Calculated properties

When Ag$_2$Te$_3$ [P2$_1$2$_1$2] is calculated with HSE, the calculated band gap is 0.86 eV.
In the lab, BLiO2 (P21/c) shows an optical gap of 7.56 eV (vacuum-UV transmission cutoff). We ran r2SCAN+rVV10 on monoclinic BLiO$_2$ and found that its calculated band gap is 6.45 eV.